K3RbCl4F4 in Amm2
functional: PBEsol
static dielectric constant ε0: 8.3

CaZrSb2 in Cm
functional: PBEsol
theoretical Eg: 0.00 eV

InGa4PAs4 in R3m, +1.5% equibiaxial strain in (0001)
functional: GFN1-xTB (tight binding)
energy difference ΔE with respect to the unstrained lattice: 3.808 meV atom⁻¹
average in-plane normal stress (+ tensile, − compressive): 1.666 GPa

LaY3Sb2Se2 in Pm
functional: PET-OMAD-S (machine-learned potential)
remark: without LO-TO splitting
highest optical phonon frequency at Γ: 188 1/cm

CaMg2Te3 in Immm
functional: HSEsol
theoretical Eg: 1.63 eV

beta-TeO3, uniaxial [0001] strain of +2%
functional: r2SCAN
remark: without LO-TO splitting
highest optical phonon frequency at Γ: 833 1/cm

InSb2S in P-1
functional: PBEsol
remark: without LO-TO splitting
highest optical phonon frequency at Γ: 245 1/cm

ScPO4 in P21/c
functional: HSE06
theoretical Eg: 4.99 eV
experimental value: ScPO4 (I41/amd): optical gap = 7.5 eV (powder, exciton peak in VUV luminescence excitation spectrum)